InGa$_{3}$Sb$_{3}$As in No. 160 by r2SCAN+rVV10 → shear elastic modulus 33 GPa, Young's modulus 83 GPa
LuYSc$_{2}$O$_{6}$ in No. 148 by r2SCAN → bulk modulus B$_{0}$ 169 GPa
Sc$_{3}$Hf$_{4}$N$_{8}$ in No. 166 by r2SCAN+rVV10 → calculated band-gap energy 0.00 eV
NaBaHfSbO$_{6}$(111) surface in No. 129 by r2SCAN → E$_{surf}$ 1.37 J/m2
AuTlSb in No. 33 by r2SCAN+rVV10 → net magnetic moment μ 0.00 Bohr magnetons per atom
Hf2N2Te in P-3m1 by PBEsol → V/N 16.0 Å3/atom
NbO$_{2}$Br in No. 62 by r2SCAN+rVV10 → calculated band-gap energy 1.97 eV
Zr$_{4}$C$_{3}$H$_{2}$ in No. 166 by r2SCAN → bulk modulus B$_{0}$ 201 GPa
La$_{2}$SiO$_{5}$ in No. 36 by r2SCAN → V/N 14.6 Å3/atom
Al2Te3 in Cc by r2SCAN → V/N 32.7 Å3/atom
Pd$_{3}$Cu$_{21}$Ag$_{2}$Au$_{10}$(001) surface in No. 123 by RPBE → DFT (RPBE) adsorption energy for O* 1.94 eV, RPBE adsorption energy of OOH 3.99 eV, ΔE(*O) − ΔE(*OOH) (GGA-RPBE) -2.05 eV
cubic SrTiO3 in Pm-3m by r2SCAN+rVV10 → calculated min. direct gap 2.63 eV [observed: smallest direct gap = 3.77 eV (cubic perovskite, single crystal, 300 K, spectroscopic ellipsometry)]
V$_{3}$WC$_{4}$ in No. 221 by r2SCAN → V/N 9.3 Å3/atom
Nb$_{5}$N$_{6}$ in No. 193, face: (0 0 1), rich: N by r2SCAN → surface energy of the most stable (001) termination in the N-rich limit 1.89 J/m2
NaHoSn2Se4 in Pbam by r2SCAN → crystallographic density D$_{x}$ 5.73 g/cm³, energy relative to the most stable decomposition products 25 meV/atom
ScHfW$_{3}$C$_{5}$ in No. 25 by r2SCAN → V/N 11.0 Å3/atom